First-principles data

PBEsol gives CaTi2Pb2 in P4/nmm (at 8 GPa) a cell volume per atom of 22.6 Å3/atom.
MACE-MPA-0 (machine-learned potential) gives ZrTi3Si2Ge2 in Pm (-0.8% biaxial strain in the (010) plane) a cell volume per atom of 16.0 Å3/atom.
As measured, unstrained Pt3Ge2 (Pnma) has a volume of 15.83 Å³/atom (diffraction). PBEsol predicts that Pt3Ge2 in Cmcm (+1.2% uniaxial strain along [010]) has a cell volume per atom of 16.0 Å3/atom.
r2SCAN predicts that Ba2Cu2CS in P-6m2 has a cell volume per atom of 20.7 Å3/atom.
LDA gives HfZr2WF12 in R-3m (-0.75% uniaxial strain along [1-100]) a cell volume per atom of 16.4 Å3/atom.
r2SCAN gives MgZnHfSnO6 in R3 a cell volume per atom of 11.3 Å3/atom.
When CdTe (F-43m) is measured, the volume is 34.01 Å³/atom (diffraction). AM05 gives rock-salt CdTe in Fm-3m a cell volume per atom of 27.3 Å3/atom.
PBE gives AgAu5Sn2 in Pm a cell volume per atom of 20.0 Å3/atom.
LDA predicts that ordered Hf0.5Zr0.5S2 in P2_1/m has a cell volume per atom of 18.9 Å3/atom.
r2SCAN gives CoPdSi2 in P2_1 (+3% biaxial strain in the (100) plane) a cell volume per atom of 12.6 Å3/atom.
LDA predicts that GeSb2Se2Te2 in R3m has a cell volume per atom of 27.1 Å3/atom.
PBE predicts that YZnSn in Imma has a cell volume per atom of 22.6 Å3/atom.
LDA gives Ti3Co3GeSi2 in P-6 (+1.2% uniaxial strain along [1-100]) a cell volume per atom of 12.5 Å3/atom.
LDA gives B3Sb2As in Imm2 (+1.5% biaxial strain in the (001) plane) a cell volume per atom of 16.3 Å3/atom.
As measured, unstrained LuNi5 (P6/mmm) has a volume of 13.39 Å³/atom (diffraction). MACE-MPA-0 (machine-learned potential) gives LuNi5 in P6/mmm (+2% uniaxial strain along [1-100]) a cell volume per atom of 13.4 Å3/atom.
PBE predicts that ordered Sn0.5Ge0.5 in Imm2 (+0.5% biaxial strain in the (001) plane) has a cell volume per atom of 30.0 Å3/atom.
LDA predicts that YRu3Si2 in P6/mmm has a cell volume per atom of 15.5 Å3/atom.
MACE-MPA-0 (machine-learned potential) predicts that PbSi5C5Sn in Cm has a cell volume per atom of 15.3 Å3/atom.
SevenNet-0 (machine-learned potential) predicts that HgZnS2 in P3m1 has a cell volume per atom of 23.5 Å3/atom.
PBEsol gives YScTi2O7 in C2 (+1% uniaxial strain along [100]) a cell volume per atom of 13.7 Å3/atom.
PBEsol gives Hf2TiNbN4 in R3m (-2% biaxial strain in the (0001) plane) a cell volume per atom of 10.4 Å3/atom.
PBEsol gives ordered SnS0.5Te0.5 in Pm a cell volume per atom of 29.2 Å3/atom.
In the lab, GaN (P63mc) shows a volume of 11.52 Å³/atom (diffraction). PBE gives GaN in P6_3/mmc a cell volume per atom of 10.0 Å3/atom.
PET-MAD-S 1.6 (machine-learned potential) gives Rb2PdAgF6 in I4/mmm a cell volume per atom of 16.2 Å3/atom.
PET-OMAD-S (machine-learned potential) predicts that CaZrPd2Pb in Cmmm (at 3 GPa) has a cell volume per atom of 19.9 Å3/atom.
In experiments on Ba2SrIrO6 (R-3m), the volume is 15.63 Å³/atom (298 K, diffraction). PBEsol predicts that Ba2SrIrO6 in Fm-3m (remark: not the ground state) has a cell volume per atom of 15.6 Å3/atom.
MACE-MPA-0 (machine-learned potential) predicts that RuCoB2 in P21/m has a cell volume per atom of 8.9 Å3/atom.
PBEsol predicts that Hf4CoIr3Sb4 in P-43m (-3% uniaxial strain along [111]) has a cell volume per atom of 19.6 Å3/atom.
PET-OMat-S (machine-learned potential) gives In3Ga3WO12 in R3 (-1% biaxial strain in the (0001) plane) a cell volume per atom of 11.7 Å3/atom.
Experimentally, Ge (Fd-3m) has a volume of 22.64 Å³/atom (298 K, diffraction). PBEsol predicts that BC8 Ge has a cell volume per atom of 20.9 Å3/atom.
PBEsol gives HfSnO4 in P4/mmm a cell volume per atom of 10.8 Å3/atom.
r2SCAN predicts that Zn2SSe in Pmn21 (+0.8% biaxial strain in the (010) plane) has a cell volume per atom of 21.3 Å3/atom.